First-principles data

formula  space group  case  experimental value  functional  remark  cell volume per atom [Å³ per atom]
ZrGe3S2Se6  Pm  -  -  rVV10  -  24.1
Mg2Sc3Cu  P4/mmm  -  -  MACE-MPA-0 (machine-learned potential)  -  21.5
CoNiCd2  P4/mmm  -  -  OFR2  -  14.3
TlTeS  P1  +1.5% biaxial strain in the (001) plane  -  r2SCAN+SOC  -  32.1
rock-salt SrO  -  biaxially strained by +0.8% in the (001) plane  unstrained SrO (Fm-3m): volume 17.01 Å³/atom (diffraction)  LDA  -  16.4
Al4NSb3  I-42m  -  -  HSE03+SOC  -  22.8
BeCdGe2Sb4  I-4  -  -  r2SCAN  -  28.4
YPtGe  P6_3mc  -  -  r2SCAN  doubtful  19.9
ramsdellite TiO2  -  -  volume 11.43 Å³/atom (diffraction)  optPBE-vdW  -  11.6
rock-salt TaC  -  biaxially strained by -0.5% in the (110) plane  unstrained TaC (Fm-3m): volume 11.04 Å³/atom (diffraction)  MS-PBEl  -  11.0
Zn2SnSe4  I-4  under 1.5 GPa pressure  -  MACE-MPA-0 (machine-learned potential)  -  25.7
monoclinic Cu2GeS3  Cc  +1% biaxial strain in the (010) plane  -  PET-OMat-S (machine-learned potential)  -  19.0
KMg4SbBi2  P4/mmm  +2.4% uniaxial deformation along [001]  -  PBEsol  -  31.2
In4NPAs2  P-42m  -  -  LDA  -  23.4
ZnPdCu2  P4/mmm  -  -  WC  -  12.6
MnCoSe2  P-4m2  -  -  optB86b-vdW  doubtful  18.8
HfTiNbZn  P4mm  -  -  PBEsol  -  17.2
Sn3GeSi  R3m  -  -  PBEsol  -  29.1
ScSbS3  R3c  -  -  PET-OMat-S (machine-learned potential)  -  24.2
CdBeZn2S4  R3m  -  -  PBEsol  -  19.2
cubic BaMoO3  -  biaxially strained by +1.2% in the (001) plane  -  r2SCAN  -  13.4
BaPdCdGa  R3m  -2% uniaxial deformation along [0001]  -  PET-OMAD-S (machine-learned potential)  -  25.4
BaBiSbO6  P312  -  -  MACE-MPA-0 (machine-learned potential)  -  17.5
Sr2Ga2Al  Immm  -  -  r2SCAN  -  27.9